Simulation summary

Task: estimate the r²SCAN result for GaAl5PAs5 (space group Cm) (remark: doubtful).
Answer: effective mass of electrons 0.33 mₑ

Q: What does PBE+D3 give for B1 magnesia?
A: The effective mass of electrons is 0.35 mₑ.

Task: estimate the GGA-PBE result for Zr3Ge3N8 (space group Imm2, #44) (uniaxial strain ∥ [001]: +2%).
Answer: effective mass of electrons 0.27 mₑ

Q: What does r2SCAN+SOC give for BiTeCl (bismuth telluride chloride) (space group P63mc, #186) (+1.5% axial strain along [0001] at fixed cross-section)?
A: The effective mass of electrons is 0.51 mₑ.
Experimentally, BiTeCl (P63mc) has an electron mass of 0.191 m_e (doped, in the basal plane, Shubnikov-de Haas oscillations).

Q: What does GGA-PBE give for Li2HfMoO6 (lithium hafnium molybdenum oxide) (space group R3, #146) (remark: doubtful)?
A: The effective mass of electrons is 1.49 mₑ.

Q: What does GLLB-SC give for ordered LiTa0.5Nb0.5O3 (space group R3, #146) (pressurized to 6 GPa) (remark: doubtful)?
A: The effective mass of electrons is 1.45 mₑ.

Task: estimate the GGA-PBE result for ordered NaTa0.5Nb0.5O3 (space group P4/mmm, #123) (-4.5% equibiaxial strain in (001)) (remark: doubtful).
Answer: effective mass of electrons 0.35 mₑ

Task: estimate the LDA result for InNbO4 (space group Cmmm).
Answer: effective mass of electrons 0.67 mₑ

Q: What does r²SCAN give for Pb3WO5BrCl (space group Cmcm, #63)?
A: The effective mass of electrons is 1.87 mₑ.

Task: estimate the GGA-PBE result for GaAl5As6 (gallium aluminum arsenide) (space group Pmm2, #25) (+1.5% equibiaxial strain in (001)).
Answer: effective mass of electrons 0.09 mₑ

Task: estimate the GGA-PBEsol result for a two-dimensional (2D) nanosheet of ZnBiSbTe4.
Answer: effective mass of electrons 0.21 mₑ

Q: What does PBE+D3(BJ) give for A-lanthanum(III) oxide (-1% equibiaxial strain in (0001)) (remark: doubtful)?
A: The effective mass of electrons is 1.46 mₑ.

Q: What does r²SCAN give for ZnV2O6 (space group C2) (+2.25% biaxial strain in the (001) plane, other dimensions held) (remark: doubtful: the k-points may have missed a band edge, or a crossing of bands)?
A: The effective mass of electrons is 4.03 mₑ.

Task: estimate the AM05 result for GeSi2 (space group Cm, #8) (pressurized to 6 GPa) (remark: doubtful).
Answer: effective mass of electrons 0.28 mₑ

Q: What does GGA-PBEsol give for SiCO4 (space group Cc, #9)?
A: The effective mass of electrons is 0.57 mₑ.

Q: What does PBE+D3(BJ) give for ZnGaAlO4 (zinc gallium aluminum oxide) (space group Imma, #74) (+2.4% equibiaxial strain in (001))?
A: The effective mass of electrons is 0.28 mₑ.

Q: What does r²SCAN give for VTaO4 (vanadium tantalum oxide) (space group Cmc21, #36)?
A: The effective mass of electrons is 1.52 mₑ.

Q: What does WC give for ordered Hf0.25Ti0.75O2 (space group Cm, #8) ((001) in-plane biaxial strain of -3.6%, no out-of-plane cell relaxation) (remark: doubtful)?
A: The effective mass of electrons is 1.71 mₑ.

Task: estimate the rev-vdW-DF2 result for ordered W0.5Mo0.5SeTe (space group P-6m2, #187) (+1% equibiaxial strain in (0001)).
Answer: effective mass of electrons 0.46 mₑ

Task: estimate the GGA-PBE result for Li2BiNbO6 (lithium bismuth niobium oxide) (space group R3, #146).
Answer: effective mass of electrons 0.75 mₑ

Task: estimate the rev-vdW-DF2 result for ordered Sn0.5Ge0.5S (space group Cmc21, #36).
Answer: effective mass of electrons 0.30 mₑ

Task: estimate the r²SCAN result for Ga5AlP5As (space group Cm, #8) (+1% equibiaxial strain in (001)) (remark: doubtful).
Answer: effective mass of electrons 0.27 mₑ

Q: What does GGA-PBEsol give for ZrGeSi2O8 (space group C2, #5) (-3% equibiaxial strain in (100))?
A: The effective mass of electrons is 0.66 mₑ.

Q: What does r²SCAN give for Y2SiGeO7 (space group Cm, #8) (-3% axial strain along [010] at fixed cross-section)?
A: The effective mass of electrons is 0.49 mₑ.

Q: What does GLLB-SC give for příbramite (CuSbSe2) (space group Pnma) (+3% biaxial strain in the (001) plane)?
A: The effective mass of electrons is 0.38 mₑ.

Task: estimate the rev-vdW-DF2 result for ordered W0.25Mo0.75Se2 (space group Imm2, #44) (remark: doubtful).
Answer: effective mass of electrons 0.53 mₑ

Q: What does LDA give for CaMgS2 (calcium magnesium sulfide) (space group Imma, #74)?
A: The effective mass of electrons is 0.26 mₑ.

Q: What does AM05 give for TiSiO4 (titanium orthosilicate) (space group F-43m, #216)?
A: The effective mass of electrons is 3.66 mₑ.

Task: estimate the GGA-PBE result for CdSnO3 (cadmium metastannate) (space group R32, #155) (+1% equibiaxial strain in (11-20)).
Answer: effective mass of electrons 0.13 mₑ

Task: estimate the GGA-PBE result for Ga3PAs2 (space group P63mc, #186) (-0.8% equibiaxial strain in (10-10)).
Answer: effective mass of electrons 0.05 mₑ

Q: What does GGA-PBEsol give for Mg2SnGeO6 (space group R3) (+1.6% uniaxial strain along [1-100], other dimensions held)?
A: The effective mass of electrons is 0.30 mₑ.

Q: What does vdW-DF-cx give for CuInO2 (copper indium oxide) (space group R-3m, #166) (same cell size and shape as CuRhO2)?
A: The effective mass of electrons is 0.51 mₑ.